Computed values

ordered ScHf<sub>3</sub>As<sub>0.5</sub>P<sub>1.5</sub> in No. 38, in the Sc<sub>2</sub>Ti<sub>6</sub>AsP<sub>3</sub> lattice; WC; electronic density of states near the Fermi level (within about 0.4 eV): 0.501 states/eV per atom
Pt<sub>3</sub>Ti<sub>2</sub>S<sub>3</sub>Se<sub>7</sub> in No. 156, under +1.8% shear between [11-20] and [1-100]; rev-vdW-DF2; electronic density of states near the Fermi level (within about 0.4 eV): 0.321 states/eV per atom; strain energy: 1.021 meV/atom; stress in shear: 0.874 GPa
Pt<sub>3</sub>Pd<sub>3</sub>Cr<sub>2</sub> in No. 69, ferromagnetic order; DFT-LDA; electronic density of states near the Fermi level (within about 0.4 eV): 1.162 states/eV per atom; DOS spin polarization near E<sub>F</sub>: 56.34 %; maximum local spin moment: 2.567 μB
AuYBa<sub>2</sub>O<sub>6</sub> in No. 123, P4/mmm chemical order, 67% hetero-pairs; r2SCAN meta-GGA (remark: doubtful); electronic density of states near the Fermi level (within about 0.4 eV): 0.667 states/eV per atom
Co3Ga2Al in I4/mmm, I4/mmm order with 67% unlike pairs; GGA-PBEsol; electronic density of states near the Fermi level (within about 0.4 eV): 0.585 states/eV per atom; energy relative to the P4/mmm ordering: 0.112 meV/atom
copper indium selenide in No. 12; GGA-PBEsol; electronic density of states near the Fermi level (within about 0.4 eV): 0.344 states/eV per atom; G<sub>VRH</sub>: 23.61 GPa; Young's modulus (Voigt–Reuss–Hill average): 63.71 GPa; highest Gamma-point phonon wavenumber of the calculated cell: 260.2 cm⁻¹; Hill-averaged Poisson ratio: 0.349; longitudinal wave speed c<sub>L</sub> in a polycrystal: 3.842 km/s [observed: CuInSe2 (I-42d): shear modulus 21.81 GPa (polycrystal, 295 K, from pulse-echo speeds of sound), Poisson's ratio 0.35 (polycrystal, 295 K, from pulse-echo speeds of sound); CuInSe2 (chalcopyrite, I-42d): Young's modulus 68.8 GPa (ultrasound); CuInSe2 (diamond-like, I-42d): longitudinal speed of sound 3.77 km/s (literature experiment)]
Ta<sub>5</sub>PbGe<sub>6</sub> in No. 65; OFR2; electronic density of states near the Fermi level (within about 0.4 eV): 0.543 states/eV per atom
RuHf<sub>3</sub>Pb<sub>4</sub>O<sub>12</sub> in No. 123; r2SCAN meta-GGA; electronic density of states near the Fermi level (within about 0.4 eV): 0.221 states/eV per atom
Ti<sub>3</sub>C<sub>2</sub>As in No. 194, (10-10)-plane biaxial strain: -2%; HSE06 hybrid DFT; electronic density of states near the Fermi level (within about 0.4 eV): 0.313 states/eV per atom; strain energy: 9.266 meV/atom; average in-plane stress (tensile positive): -7.371 GPa
V<sub>2</sub>Si<sub>5</sub>C<sub>7</sub> in No. 160; GGA-PBEsol; electronic density of states near the Fermi level (within about 0.4 eV): 0.307 states/eV per atom; DOS spin polarization near E<sub>F</sub>: 6.86 %; maximum local spin moment: 0.289 μB
B13C2 in R-3m; BEEF-vdW; electronic density of states near the Fermi level (within about 0.4 eV): 0.228 states/eV per atom
Ge5C7 in Cm, -1.2% biaxial strain in the (001) plane; rSCAN; electronic density of states near the Fermi level (within about 0.4 eV): 0.172 states/eV per atom
NiPtCo<sub>5</sub>Fe<sub>7</sub> in No. 99; revTPSS; electronic density of states near the Fermi level (within about 0.4 eV): 0.836 states/eV per atom; DOS spin polarization near E<sub>F</sub>: -65.44 %; maximum local spin moment: 2.919 μB
TaHfO<sub>4</sub> in No. 129; r2SCAN meta-GGA; electronic density of states near the Fermi level (within about 0.4 eV): 0.662 states/eV per atom
Cu6Hf2TaAs6 in P-31m, +3% biaxial strain in the (11-20) plane; rev-vdW-DF2; electronic density of states near the Fermi level (within about 0.4 eV): 0.375 states/eV per atom
C<sub>4</sub>N<sub>5</sub>Se<sub>3</sub> in No. 2; MS1 (remark: doubtful: the average over energy may be far from the value at the Fermi level itself, and can even change the other way); electronic density of states near the Fermi level (within about 0.4 eV): 0.186 states/eV per atom
Fe<sub>7</sub>Pd<sub>3</sub> in No. 12, AFM, alternating (010) planes; r2SCAN meta-GGA; electronic density of states near the Fermi level (within about 0.4 eV): 0.922 states/eV per atom; maximum local spin moment: 3.126 μB; relative energy vs. the run started from ferromagnetic order: 267.4 meV per Fe atom
Fe6Cu3PdMn2 in P4/mmm; r2SCAN meta-GGA; electronic density of states near the Fermi level (within about 0.4 eV): 0.502 states/eV per atom; DOS spin polarization near E<sub>F</sub>: -42.34 %; maximum local spin moment: 3.276 μB
Ba3SrFe2Se9 in P3m1, at 6 GPa; WC (remark: not the ground state); electronic density of states near the Fermi level (within about 0.4 eV): 0.810 states/eV per atom; DOS spin polarization near E<sub>F</sub>: -6.39 %; maximum local spin moment: 2.288 μB
Al<sub>4</sub>NP<sub>2</sub>Sb in No. 46; AM05; electronic density of states near the Fermi level (within about 0.4 eV): 0.226 states/eV per atom
Sn<sub>4</sub>Zr<sub>5</sub> in No. 193; optB88-vdW; electronic density of states near the Fermi level (within about 0.4 eV): 0.585 states/eV per atom
CoIrPt4Al8 in C2/m, -2.4% biaxial strain in the (010) plane, other dimensions held; r2SCAN+rVV10; electronic density of states near the Fermi level (within about 0.4 eV): 0.160 states/eV per atom
In<sub>3</sub>S<sub>4</sub> in No. 227; DFT-LDA; electronic density of states near the Fermi level (within about 0.4 eV): 0.331 states/eV per atom
RuSe<sub>4</sub> in No. 12; r2SCAN+rVV10; electronic density of states near the Fermi level (within about 0.4 eV): 0.312 states/eV per atom
TaZrSrBaO<sub>6</sub> in No. 129, under +0.75% shear between [001] and [110]; r2SCAN-L; electronic density of states near the Fermi level (within about 0.4 eV): 0.203 states/eV per atom
In<sub>2</sub>AuCuPd<sub>6</sub> in No. 2, (001)-plane biaxial strain: -1.6%; HSE06 hybrid DFT; electronic density of states near the Fermi level (within about 0.4 eV): 0.266 states/eV per atom; strain energy: 7.416 meV/atom; average in-plane stress (tensile positive): -4.875 GPa
In<sub>2</sub>Ag<sub>2</sub>Au<sub>7</sub> in No. 12, +1% axial strain along [001] at fixed cross-section; WC; electronic density of states near the Fermi level (within about 0.4 eV): 0.298 states/eV per atom
In2Al4N3Sb3 in Cm, on the lattice of In2Al4N3As3; DFT-LDA; electronic density of states near the Fermi level (within about 0.4 eV): 0.215 states/eV per atom
Sb3Se4 in P63/m; HSE06 hybrid DFT; electronic density of states near the Fermi level (within about 0.4 eV): 0.384 states/eV per atom
IrCu11 in P-62m, -1.5% biaxial strain in the (11-20) plane; GGA-PBEsol; electronic density of states near the Fermi level (within about 0.4 eV): 0.423 states/eV per atom; strain energy: 4.321 meV/atom; average in-plane stress (tensile positive): -3.976 GPa
NbYN<sub>2</sub> in No. 194; GGA-PBEsol; electronic density of states near the Fermi level (within about 0.4 eV): 0.036 states/eV per atom
indium(III) antimonide in No. 63, under +1.5% shear between [010] and [100]; GGA-PBEsol; electronic density of states near the Fermi level (within about 0.4 eV): 0.381 states/eV per atom; stress in shear: 0.443 GPa